Task: estimate the LDA (VWN) result for Hf2Si3C5 in P3m1, No. 156.
Answer: computed direct band gap 1.274 eV

Q: What does PBE+D3(BJ) give for Al2Se3 in Cc, No. 9?
A: The computed direct band gap is 1.920 eV.
Experimentally, it has a band gap of 3.1 eV.

Task: estimate the r²SCAN+D3(BJ) result for ZnSe in P4/nmm, No. 129 (-3% biaxial strain in the (001) plane).
Answer: computed direct band gap 2.341 eV
As measured, unstrained ZnSe (zincblende, F-43m) has a band gap of 2.82 eV (direct).

Q: What does HSE06@PBE give for ZrSi3O8 in P3 (at 1.5 GPa)?
A: The computed direct band gap is 6.955 eV.

Q: What does DFT-PBE give for La2ZnTiO6 in R-3?
A: The computed direct band gap is 3.084 eV.
When La2ZnTiO6 (P21/c) is measured, the band gap is 3.9 eV (powder, diffuse reflectance).

Task: estimate the PBE0 result for Ba2TiSnO6 in Fm-3m, No. 225 (at 9 GPa).
Answer: computed direct band gap 5.627 eV

Q: What does HSEsol give for InGa2AlSe4 in P3m1, No. 156?
A: The computed direct band gap is 1.600 eV.

Q: What does r²SCAN0 give for MgAl2SiO6 in P-3m1, No. 164 (+3% biaxial strain in the (0001) plane)?
A: The computed direct band gap is 3.403 eV.

Task: estimate the DFT-HSE06 result for stannite Cu2CdSnSe4 (+3% uniaxial strain along [110]).
Answer: computed direct band gap 0.542 eV
As measured, unstrained Cu2CdSnSe4 (stannite, I-42m) has a band gap of 0.9 eV (298 K).

Task: estimate the r²SCAN+rVV10 result for a two-dimensional (2D) nanosheet of Mo3Se5S (+1.5% biaxial strain in its plane).
Answer: computed direct band gap 1.442 eV

Q: What does DFT (LDA) give for Al4Te2SeS in P3m1, No. 156?
A: The computed direct band gap is 1.236 eV.

Q: What does mBJ give for In3AlO6 in R3, No. 146?
A: The computed direct band gap is 3.451 eV.